formula  space group  case  theory  remark  result  observed
SnGeC4  P3m1  -  GGA-PBEsol  doubtful: the gap is so narrow that the bands may be crossed or inverted  calculated lowest direct bandgap 0.016 eV  -
MgCo3O4  Amm2  -  MACE-MPA-0 (machine-learned potential)  not the ground state  cell volume per atom 12.8 Å3/atom  -
HfMn6Sn6  P6/mmm  -  PET-OMat-S (machine-learned potential)  -  formation energy -0.08 eV/atom  -
tetragonal AgCuSn  I4/mmm, No. 139  -  DFT-LDA  -  electronic DOS in a window of about ±0.2 eV centered on the Fermi energy 0.322 states/eV per atom  -
ilmenite-type magnesium metastannate  -  -  r2SCAN meta-GGA  -  single-crystal elastic constant C33 247.0 GPa; single-crystal elastic constant C44 76.52 GPa; Hill-averaged Poisson ratio 0.275; polycrystalline P-wave velocity 6.970 km/s; S-wave velocity of the polycrystalline material 3.882 km/s; Debye temperature from elastic wave velocities 573.7 K  -
monoclinic lithium metathiogermanate (Li$_2$GeS$_3$)  Cc, No. 9  -  GGA-PBEsol  -  formation energy -0.92 eV/atom  -
orthorhombic ScPb$_2$NbO$_6$  Pmm2, No. 25  +0.8% uniaxial strain along [010]  r2SCAN meta-GGA  doubtful  distance from niobium to the closest atom in its first coordination shell 1.816 Å  -
TlAlSSe  P4/mmm  -  GGA-PBEsol  doubtful: it includes the strain energy of another functional's geometry  formation energy -0.29 eV/atom  -
AlVTe$_4$  -  2D sheet, +1.6% biaxial strain in its plane  GGA-PBEsol  -  mean nearest-neighbour distance 2.721 Å; height difference Δz between the highest and lowest atoms 3.454 Å; distance from vanadium to the closest atom in its first coordination shell 2.681 Å; d$_{max}$ from V to its first coordination shell 2.746 Å  -
HfZrSi2O8  I-4m2  -4.5% biaxial strain in the (001) plane  PET-OMAD-S (machine-learned potential)  -  cell volume per atom 10.2 Å3/atom  -
cubic lead selenide (PbSe)  Pm$\bar{3}$m, No. 221  -  HSE03  -  calculated band-gap energy 0.00 eV  PbSe (Fm-3m): band gap 0.26 eV (295 K, optical absorption edge)
trigonal Ti$_2$Pt$_3$Se$_{10}$  P$\bar{3}$m1, No. 164  -  PBE+D3(BJ)  -  formation energy -0.65 eV/atom  -